DFT results

Task: estimate the hybrid DFT (HSE06) result for Mo1 O6 Sr2 Zn1 [I4/m].
Answer: calculated direct band gap 3.79 eV

Q: What does hybrid DFT (HSE06) give for Ge1 Li2 O3 [Cmc21]?
A: The calculated direct band gap is 5.72 eV.
In the lab, Ge1 Li2 O3 (Cmc21) shows an optical gap of 6.0 eV.

Q: What does hybrid DFT (HSE06) give for Sr3VO6 [Cm]?
A: The calculated direct band gap is 2.51 eV, the density is 4.05 g/cm^3 and the energy above the convex hull of competing phases is 75 meV atom⁻¹.

Task: estimate the hybrid DFT (HSE06) result for Ba2 O1 Te1 [P4/nmm].
Answer: calculated direct band gap 2.61 eV and calculated E_g^SOC 2.37 eV
In experiments on it, the band gap is 2.93 eV (single crystal, optical absorption edge) and the optical gap is 3.0 eV (approximate value).

Q: What does hybrid DFT (HSE06) give for spinel ZnFe2O4 [Fd-3m]?
A: The calculated direct band gap is 2.93 eV and the density is 5.32 g/cm^3.
Experiment gives ZnFe2O4 (Fd-3m) a smallest direct gap of 2.3 eV (spinel, optical) and a density of 5.33 g/cm³ (spinel, X-ray density).

Q: What does hybrid DFT (HSE06) give for Ba2 H2 O3 [R-3m]?
A: The calculated direct band gap is 4.75 eV.

Task: estimate the hybrid DFT (HSE06) result for Lu6Ge4O17 [P2/c].
Answer: calculated direct band gap 5.38 eV

Q: What does hybrid DFT (HSE06) give for In1 O6 V2 [P-1]?
A: The calculated direct band gap is 2.09 eV.

Q: What does hybrid DFT (HSE06) give for Ba3Ti2O7 [I4/mmm]?
A: The calculated direct band gap is 3.42 eV.

Task: estimate the hybrid DFT (HSE06) result for In1 S1 [Pnnm].
Answer: calculated direct band gap 2.54 eV
Experiment gives it a smallest direct gap of 2.58 eV (orthorhombic, single crystal, 10 K, optical absorption).

Q: What does hybrid DFT (HSE06) give for Ba1 Mg1 O2 [P3121]?
A: The calculated direct band gap is 4.82 eV and the calculated E_g^SOC is 4.70 eV.

Task: estimate the hybrid DFT (HSE06) result for Ba2 O5 Sc2 [Ima2].
Answer: calculated direct band gap 4.21 eV